Calculated properties

According to HSE06, ceria (CeO2) [Fm-3m] has a calculated direct gap Eg^dir of 3.67 eV and a calculated band gap including spin-orbit coupling of 3.46 eV. Experimentally, CeO2 (Fm-3m) has a smallest direct gap of 3.27 eV (cubic fluorite, powder, UV-vis absorption) and a band gap of 3.2 eV (fluorite, single crystal, UV-visible absorption). At the r2SCAN+rVV10 level, KNbTe2 [P21/m] shows a formation energy per atom of -0.78 eV atom⁻¹. At the r2SCAN level, TaTi6Sc2N11 [No. 2] shows a theoretical density of 5.49 g/cm3, a decomposition energy (negative if stable) of 78 meV/atom, a crystal binding energy relative to isolated atoms of 6.55 eV atom⁻¹ and a Fermi-level density of states of 0.22 per eV per atom. According to r2SCAN, Tc2V2Ti [No. 123] has a formation energy per atom of -0.47 eV atom⁻¹. At the r2SCAN+U ΔSCF, scaled to measurement level, W2MgCaO8 [No. 14] shows an energy of the first 4f→5d absorption band of Ce³⁺ of 3.40 eV. At the r2SCAN level, Cs5Ge3 [No. 38] shows a formation energy per atom of -0.14 eV atom⁻¹. According to r2SCAN+rVV10, K2Pt2Zn3C6 [P-3m1] has a calculated Eg of 0.00 eV. According to r2SCAN, Ti8O15 [No. 12] has a formation energy per atom of -3.20 eV atom⁻¹. As measured, Ti8O15 (P-1) has a formation enthalpy of -7105 kJ/mol (298 K). According to r2SCAN, trirutile-type MgBi2O6 (element: O, face: (1 1 0)) has a surface V_O formation energy of -0.66 eV. At the r2SCAN+rVV10 level, anti-Ruddlesden–Popper Bi2Ca4O shows a theoretical density of 5.40 g/cm3, a decomposition energy (negative if stable) of -65 meV/atom and a crystal binding energy relative to isolated atoms of 4.16 eV atom⁻¹. At the r2SCAN+rVV10 level, the (130) surface of CuI [Cmcm] shows a γ_surf of 0.14 J/m^2. According to r2SCAN+rVV10, TaCu2AgTe4 [No. 111] has a modulus of elasticity in shear of 19 GPa and a modulus of elasticity of 47 GPa. At the r2SCAN+rVV10 level, InCs2BTe5 [No. 1] shows a modulus of elasticity in shear of 7 GPa and a modulus of elasticity of 17 GPa. According to r2SCAN, Zr5Sc3Li2N9 [No. 10] has a theoretical density of 5.62 g/cm3, a decomposition energy (negative if stable) of 44 meV/atom, a crystal binding energy relative to isolated atoms of 6.40 eV atom⁻¹ and a Fermi-level density of states of 0.17 per eV per atom. According to r2SCAN, Mn4TaHf [No. 187] has an average energy of a set of vacancies of 2.79 eV. According to r2SCAN, the (013) surface of U3Rh4P4 [Immm] has a γ_surf of 1.38 J/m^2. At the HSE06 level, CdLi4Ge2TeSe6 [No. 9] shows a calculated Eg of 2.77 eV. According to HSE06, Mg3HgSe4 [P-43m] has a calculated direct gap Eg^dir of 2.33 eV and a calculated band gap including spin-orbit coupling of 2.20 eV. At the r2SCAN+rVV10 level, Rb2MgIn7 [P-4m2] shows a theoretical density of 5.51 g/cm3, a decomposition energy (negative if stable) of 15 meV/atom, a crystal binding energy relative to isolated atoms of 2.41 eV atom⁻¹ and a Fermi-level density of states of 0.37 per eV per atom. At the r2SCAN level, Ti3CoO7 [No. 2] shows a formation energy per atom of -2.92 eV atom⁻¹. According to r2SCAN, TiPbBa2O6 [No. 166] has a formation energy per atom of -2.64 eV atom⁻¹. At the HSE06 without dispersion (on r2SCAN+D4's structures) level, GeSeS [No. 15] (scheme: MBD-FI, parts: layers) shows an exfoliation energy (HSE06, no vdW correction) of -0.7 meV Å⁻². According to r2SCAN, Ta17Se4S3 [No. 6] has a net magnetic moment μ of 0.00 μ_B/atom. At the r2SCAN+rVV10 level, Al2GaBC3 [No. 186] shows a formation energy per atom of -0.04 eV atom⁻¹.